[r2SCAN+U] Li2BaNiO4 (space group No. 121): ΔHf = -1.74 eV per atom
[PBE] KCuMn3S4 (space group No. 46): ΔHf = -0.74 eV per atom
[r2SCAN+U] CoO(OH) (space group Pmn21): ΔHf = -1.17 eV per atom
[r2SCAN] Cu4BeSe4 (space group No. 111): ΔHf = -0.25 eV per atom
[r2SCAN+U] Na4FeO5 (space group No. 2): ΔHf = -1.44 eV per atom
[r2SCAN+rVV10] Rb2MgSb4O12 (space group P-31m): ΔHf = -1.76 eV per atom
[r2SCAN] Nb4Se (space group No. 84): ΔHf = -0.37 eV per atom
[PBEsol] Ba2PbSnO6 (space group Fm-3m): ΔHf = -2.02 eV per atom
[HSE06] Si2B2O7 (space group Cm): ΔHf = -2.71 eV per atom
[r2SCAN+rVV10] VNi2Sb3 (space group Cmcm): ΔHf = -0.24 eV per atom
[r2SCAN] SrMnO4 (space group No. 141): ΔHf = -2.16 eV per atom
[r2SCAN+U] SrNi2O5 (space group No. 2): ΔHf = -1.41 eV per atom
[r2SCAN] FeTeSe (space group No. 198): ΔHf = -0.14 eV per atom
[r2SCAN] WI2Cl2 (space group No. 65): ΔHf = -0.53 eV per atom
[r2SCAN] Li2MgZrO4 (space group No. 13): ΔHf = -2.96 eV per atom
[r2SCAN] Ti3Fe4Sb3 (space group No. 156): ΔHf = -0.25 eV per atom
[r2SCAN] AgSe2 (space group No. 58): ΔHf = -0.09 eV per atom
[r2SCAN+rVV10] FeCrReO6 (space group No. 113): ΔHf = -1.95 eV per atom
[PBE] ErGa3 (space group No. 221): ΔHf = -0.51 eV per atom; vs expt.: formation enthalpy -206.4 kJ/mol (high-temperature direct synthesis calorimetry)
[r2SCAN+U] MnCrMoO6 (space group P42nm): ΔHf = -2.06 eV per atom
[r2SCAN+rVV10] CdCl2-type NiBr2 (space group No. 166): ΔHf = -0.68 eV per atom; vs expt.: formation enthalpy -50.7 kcal/mol (298 K)
[HSE06] Ba2LaTaO6 (space group No. 87): ΔHf = -3.19 eV per atom
[r2SCAN+rVV10] PbSiO3 (space group No. 148): ΔHf = -2.32 eV per atom; vs expt.: PbSiO3 (phase not stated): formation enthalpy -1145.7 kJ/mol, or -2.3749 eV/atom (298 K)
[r2SCAN] VNi2Be (space group Fm-3m), no spin: ΔHf = -0.21 eV per atom
[r2SCAN] PbTh2O4F2 (space group Pmmn): ΔHf = -3.60 eV per atom
[r2SCAN] VWN2 (space group R3m): ΔHf = -0.84 eV per atom
[r2SCAN] ThNb4C5 (space group No. 166): ΔHf = -0.54 eV per atom
[PBE] Na2PtH6 (space group Fm-3m): ΔHf = -0.36 eV per atom
[HSEsol] Li4AgI5 (space group No. 87): ΔHf = -1.14 eV per atom
[r2SCAN] Na2MoO4 (space group No. 7): ΔHf = -2.17 eV per atom; vs expt.: Na2MoO4 (Fd-3m): formation enthalpy -364 kcal/mol, or -2.25 eV/atom (298 K)
[r2SCAN] Na3Li4Ca4Bi5 (space group I-4): ΔHf = -0.77 eV per atom
[r2SCAN+rVV10] ZnCl2 (space group No. 166): ΔHf = -1.41 eV per atom; vs expt.: ZnCl2 (phase not stated): formation enthalpy -415.05 kJ/mol (298.15 K)